compound	space group	case	functional	remark	result	measured
monoclinic titanium manganese silicide (TiMnSi2)	P2_1	-1% [001] uniaxial strain	PBEsol	-	cell volume per atom 12.8 Å³ per atom	-
hexagonal VWS2Se2	P-6m2	[1-100] axis strained by +2%, remaining dimensions unchanged	PBE+D3(BJ)	-	electronic density of states near the Fermi level (within about 0.2 eV) 0.419 states/eV per atom; electron spin polarization in an energy window around E_F -47.54 %; highest spin moment of any atom 0.683 μ_B; strain energy E_s 4.189 meV/atom; applied uniaxial stress (σ > 0 for tension) 3.725 GPa	-
rhombohedral bismuth titanium oxide (BiTiO3)	R3m	-	LDA	-	electronic density of states near the Fermi level (within about 0.2 eV) 0.636 states/eV per atom	-
elpasolite InNaCs2Cl6	-	+1.6% equibiaxial strain in (001), other strain components zero	HSE06@PBE	-	calculated band gap E_g 4.49 eV	unstrained InNaCs2Cl6 (Fm-3m): optical gap 4.9 eV (powder, UV-vis absorption)
Sr2NbSnO6	P4/mmm	at 12 GPa	PET-MAD-S 1.6 (machine-learned potential)	-	cell volume per atom 12.6 Å³ per atom	-
monoclinic ordered GaP0.75As0.25	Cm	-	r2SCAN	-	calculated lowest direct band-gap energy E_dir 1.786 eV	-
trigonal scandium aluminum nitride (Sc2AlN3)	P-3m1	-	LDA	-	Hill-averaged shear modulus G_H 166.5 GPa; isotropic Young's modulus in the Voigt–Reuss–Hill (VRH) scheme 405.6 GPa; elastic stiffness coefficient c11 474.6 GPa; elastic stiffness coefficient c12 133.1 GPa; elastic stiffness coefficient c13 108.6 GPa	-
tetragonal tin lead germanide (SnPbGe2)	P-4m2	-	PBE	-	a-axis length 4.474 Å; cell length c 6.333 Å; calculated density 6.171 g cm⁻³; average nearest-neighbour interatomic distance 2.726 Å; shortest Sn–X distance (X in the first shell) 2.711 Å; largest Sn–ligand distance in the first coordination shell 2.711 Å	-
maldonite (BiAu2)	-	-	TPSS	-	calculated band gap E_g 0.00 eV	band gap 0 eV (a metal, no gap)
niggliite (SnPt)	-	-	PBE	-	cell volume per atom 21.1 Å³ per atom	volume 19.91 Å³/atom (diffraction)
monoclinic scandium lutetium aluminum oxide (ScLuAl2O6)	P2_1/c	at a pressure of 12 GPa	LAK	-	calculated band gap E_g 3.66 eV	-
monoclinic V2Hf2Si3Ge	Pm	in the Ti2V2Si3Ge lattice	PBE	-	electronic density of states near the Fermi level (within about 0.2 eV) 0.530 states/eV per atom	-
hexagonal TiNiGa intermetallic	P-62m	-	LDA	-	cell volume per atom 13.0 Å³ per atom	volume 14.08 Å³/atom (diffraction)
CoPt3GeSi3	Pm	-	PBE	-	formation energy -0.59 eV per atom	-
trigonal HgSiN2	P3m1	-	PBE	-	a-axis length 3.134 Å; cell length c 5.958 Å; calculated density 8.410 g cm⁻³; average nearest-neighbour interatomic distance 1.863 Å; shortest Si–X distance (X in the first shell) 1.639 Å; largest Si–ligand distance in the first coordination shell 1.639 Å	-
TaW4N5	R-3m	at 8 GPa	PET-OMat-S (machine-learned potential)	-	cell volume per atom 10.2 Å³ per atom	-
tetragonal NbW2 intermetallic	I4/mmm	-	PET-MAD-S 1.6 (machine-learned potential)	-	cell volume per atom 16.6 Å³ per atom	-
trigonal AlGaAsSb	P3m1	-1.6% equibiaxial strain in (0001)	PET-OMat-S (machine-learned potential)	-	cell volume per atom 26.0 Å³ per atom	-
triclinic sodium manganese iron oxide (Na3Mn2FeO6)	P-1	-	PBE+U	-	cell volume per atom 11.2 Å³ per atom	-
half-Heusler CoTiSb	F-43m	-	MACE-MPA-0 (machine-learned potential)	-	cell volume per atom 17.0 Å³ per atom	-
CaNi4O8	R-3m	-2.4% biaxial strain in the (0001) plane	CHGNet 0.3.0 (machine-learned potential)	-	cell volume per atom 11.8 Å³ per atom	-
trigonal ordered SnS0.5Se1.5	P3m1	in the Pt2SSe3 lattice	PBE+D3(BJ)	-	average nearest-neighbour interatomic distance 2.606 Å; average Sn-site bond length (6 nearest neighbors) 2.613 Å	-
trigonal cesium gold selenide (CsAu3Se2)	P-3m1	-2.25% equibiaxial strain in (10-10)	GW (G0W0@PBE)	doubtful: the k-points may have missed a band edge, or a crossing of bands	calculated band gap E_g 1.87 eV	-
monoclinic indium gold selenide (In3Au5Se4)	C2/m	-	PBEsol	doubtful	electronic density of states near the Fermi level (within about 0.4 eV) 0.176 states/eV per atom	-
Cu3TeS3Cl	R3m	-0.8% biaxial strain in the (10-10) plane	LAK	doubtful	orientationally averaged effective hole mass (harmonic average) 0.771 m_0	-
monoclinic Ga4P2SbAs	Cm	+1.2% equibiaxial strain in (001)	PBEsol	-	strain energy E_s 2.463 meV/atom; ⟨σ_∥⟩ (tension positive) 1.531 GPa	-
CuGaCl4	P2/m	-	optB88-vdW	-	conduction-band effective mass 0.66 m_0	-
VSeTe	-	sheet	PBE	-	highest spin moment of any atom 1.062 μ_B	-
orthorhombic Hg2GeSe4	Ama2	-	PBE	doubtful: it includes the strain energy of another functional's geometry	ΔE vs. I-4 order 82.02 meV/atom	-
orthorhombic tantalum tungsten molybdenum silicide (Ta2WMoSi8)	Cmm2	-3% equibiaxial strain in (100)	PBE	-	a-axis length 4.655 Å; lattice parameter b 7.785 Å; cell length c 8.927 Å; calculated density 8.895 g cm⁻³; average nearest-neighbour interatomic distance 2.566 Å; shortest Si–X distance (X in the first shell) 2.551 Å	-
orthorhombic molybdenum rhenium sulfide (Mo3ReS8)	Pmm2	-4.5% equibiaxial strain in (010)	PBE+D3(BJ)	-	cell volume per atom 15.9 Å³ per atom	-
NbW	R-3m	-	PET-OMAD-S (machine-learned potential)	-	cell volume per atom 16.5 Å³ per atom	-